Compound & Symmetry & Case & Functional & Remark & Result & measured \\
\hline
ordered Cd$_{0.75}$Zn$_{0.25}$Te & Amm2, no. 38 & -3% uniaxial deformation along [100] & HSE & - & longest distance from Te to its first shell of neighbours 2.852 Å; mean transverse strain 0.918 % & - \\
Ca$_2$Y$_4$Pt$_5$Au & I4/mmm, no. 139 & - & GGA-PBEsol & - & density of states within about 0.4 eV of the Fermi level 0.513 states/eV per atom; energy of mixing from CaY2Au3 and CaY2Pt3 in the P4/mmm structure 8.686 meV/atom & - \\
Nb$_2$RuN & P$\bar{6}$m2, no. 187 & - & PET-OMat-S (machine-learned potential) & - & formation energy -0.5 eV per atom & - \\
ordered CrSe$_{1.25}$S$_{0.75}$ & Cm, no. 8 & - & HSEsol & doubtful: it includes the strain energy of another functional's geometry & energy of mixing from CrS2 and CrSe2 in the P63/mmc structure 0.313 meV/atom & - \\
Zr2Si2TeSe & P4mm & - & PET-OMAD-S (machine-learned potential) & - & formation energy -1.0 eV per atom & - \\
SrCa$_2$As$_2$ & P$\bar{3}$m1, no. 164 & - & SevenNet-l3i5 (machine-learned potential) & - & formation energy -1.2 eV per atom & - \\
BaAu$_2$P$_4$ & I4/mmm, no. 139 & - & AM05 & - & formation energy -0.4 eV per atom & - \\
D022 VPt$_3$ & I4/mmm, no. 139 & - & WC & - & magnetic moment 0.1 μB per atom & saturation moment per atom = 0.025 μB (4.2 K, high-field magnetization to 150 kOe) \\
TaW$_2$Mo & Immm, no. 71 & P = 16 GPa & GGA-PBEsol & - & density of states within about 0.2 eV of the Fermi level 0.385 states/eV per atom; mean Fermi velocity 8.221 10⁵ m/s & - \\
paramontroseite VO$_2$ & Pnma, no. 62 & applied [001]–[100] shear of +3.6% & r²SCAN & - & lowest optical phonon at the zone centre (negative if imaginary) 43.31 cm⁻¹ & - \\
Cu$_3$Sn & I4/mmm, no. 139 & - & r2SCAN+rVV10 & - & volume 14 Å³ per atom & Cu3Sn (Cmcm): volume = 14.29 Å³/atom (293 K, diffraction) \\
InAu$_2$Bi & Pm, no. 6 & P = 8 GPa & GGA-PBEsol & - & longest distance from Au to its first shell of neighbours 3.148 Å; change in volume -7.263 % & - \\
Sr$_3$SSe$_2$ & P$\bar{3}$m1, no. 164 & - & optB86b-vdW & - & calculated smallest direct gap 2.717 eV & - \\
PbBrI & R$\bar{3}$m, no. 166 & ε$_{biax}$ = -2% in the (0001) plane & PET-OMAD-S+D3(BJ) (machine-learned potential) & - & energy relative to the unstrained cell 1.900 meV/atom; mean in-plane stress, positive in tension -0.460 GPa & - \\
ordered SrSe$_{0.5}$Te$_{0.5}$ & P4/mmm, no. 123 & - & rev-vdW-DF2 & - & volume 34 Å³ per atom & - \\
Bi$_{2}$ScYO$_{8}$ & No. 3 & - & r²SCAN & doubtful & hole mass (harmonic mean over directions) 2.498 m_e & - \\
ZrNbSe$_4$ & I$\bar{4}$m2, no. 119 & -1% uniaxial deformation along [001] & GGA-PBEsol & - & volume 22 Å³ per atom & - \\
Sr$_2$CaInO & P4/mmm, no. 123 & - & GGA-PBEsol & - & shear modulus (Hill average) 30.37 GPa; Young's modulus (Hill average) 74.36 GPa; elastic constant C11 68.55 GPa; elastic constant C12 23.14 GPa; elastic constant C13 35.41 GPa; elastic constant C33 87.38 GPa & - \\
KVBr6 & C2/m & - & r²SCAN & without LO-TO splitting & highest zone-center phonon 249 cm⁻¹ & - \\
LaAlS$_2$ & P2$_1$/m, no. 11 & - & GGA-PBEsol & doubtful & static dielectric constant 32 & - \\
HfTi2Ag3 & P4/mmm & on the lattice of HfTi2Zn3 & N12-SX & - & magnetic moment 0.4 μB per atom & - \\
RbGaGeBr6 & P312 & - & PET-OMat-S (machine-learned potential) & - & lowest optical phonon at the zone centre (negative if imaginary) 10.44 cm⁻¹ & - \\
Ca2Rh3Ni & R-3m & -2% uniaxial strain along [1-100] & PET-OMat-S (machine-learned potential) & without LO-TO splitting & highest zone-center phonon 259 cm⁻¹ & - \\
Ba$_2$SrCaAg & P4/mmm, no. 123 & - & HSE & doubtful: it includes the strain energy of another functional's geometry & formation energy -0.1 eV per atom & - \\
ordered Ge$_{2.5}$Si$_{1.5}$C$_3$ & Cm, no. 8 & - & optB88-vdW & - & density of states within about 0.4 eV of the Fermi level 0.105 states/eV per atom & - \\
InNbO$_4$ & C2/m, no. 12 & - & HSE & - & calculated smallest direct gap 5.610 eV & - \\
WPt$_3$ & P4/mmm, no. 123 & - & r²SCAN & without LO-TO splitting & highest zone-center phonon 193 cm⁻¹ & - \\
LuPt$_2$Al$_3$ & P6/mmm, no. 191 & - & PET-OMAD-S (machine-learned potential) & - & volume 17 Å³ per atom & - \\
tetragonal GeP & I4mm & - & HISS & - & volume 17 Å³ per atom & GeP (C2/m): volume = 20.75 Å³/atom (90 K, diffraction) \\
Ti$_2$PtAl$_3$ & R$\bar{3}$m, no. 166 & - & r2SCAN-L & - & volume 16 Å³ per atom & - \\
MoRu2Cu & P4/mmm & - & mBEEF & - & formation energy 0.1 eV per atom & - \\
MoS$_3$ & Imma, no. 74 & - & HISS & - & density of states within about 0.2 eV of the Fermi level 0.471 states/eV per atom & - \\